DFT results

Calculations on the (010) surface of Ga2AlAs3 (Imm2) (18.3 Å film) with PBE0@PBE yield an ionization potential of 5.81 eV. Calculations on In3NP2(11-20) (No. 156) (t_film = 5.9 Å) with DFT-HSE06 yield an ionization potential of 5.59 eV. Calculations on Zn2SrSb2(11-20) (No. 164) (t_film = 4.5 Å) with DFT-PBEsol yield an ionization potential of 4.27 eV. With DFT-PBE, we obtain for ordered InAs0.5Sb0.5(100) (No. 31) (t_film = 6.8 Å) an ionization potential of 4.76 eV. Calculations on AlInScN3(11-20) (No. 156) (t_film = 6.2 Å) with revPBE yield an ionization potential of 4.12 eV. Calculations on the (001) surface of orthorhombic NaO4Cl (Cmcm) (14.2 Å film) with HSE06@PBE yield an ionization potential of 8.97 eV. Calculations on the (110) surface of anatase HfO2 (I41/amd) (4.2 Å film) with HSE06@PBE yield an ionization potential of 6.62 eV. Calculations on AgNaO(110) (No. 216) (t_film = 6.0 Å) with RPBE yield an ionization potential of 3.73 eV. Calculations on the (11-20) surface of TiSiC2 (R3m) (9.5 Å film) with MS2 yield an ionization potential of 4.28 eV. With DFT-PBE, we obtain for the (100) surface of GaAl2NP2 (I-4m2) (3.7 Å film) an ionization potential of 5.08 eV. Calculations on a 2D slab of SnSSe with DFT-HSE06 (remark: doubtful) yield an ionization potential of 6.62 eV. With revPBE, we obtain for a 2D slab of Sn3GeS5Se3 (remark: doubtful) an ionization potential of 5.95 eV. Calculations on a (110) slab of SrS (thickness ≈ 8 Å, Ca substituted for the outermost Sr) with SCAN yield an ionization potential of 4.83 eV. With r2SCAN+D4, we obtain for ordered In0.5Ga0.5Sb(11-20) (No. 156) (t_film = 4.5 Å) an ionization potential of 5.27 eV. Calculations on ordered Mg0.5Cd0.5Te(11-20) (No. 156) (t_film = 9.1 Å) with DFT-PBE yield an ionization potential of 5.61 eV. With rev-vdW-DF2, we obtain for a sheet of orthorhombic Sb2Se3 (Pnma) (2 layers) an ionization potential of 5.22 eV. Experiment gives Sb2Se3 (orthorhombic, Pbnm setting, Pnma) an ionisation energy of 5.13 eV ((100) face, XPS valence band edge and secondary electron cut-off).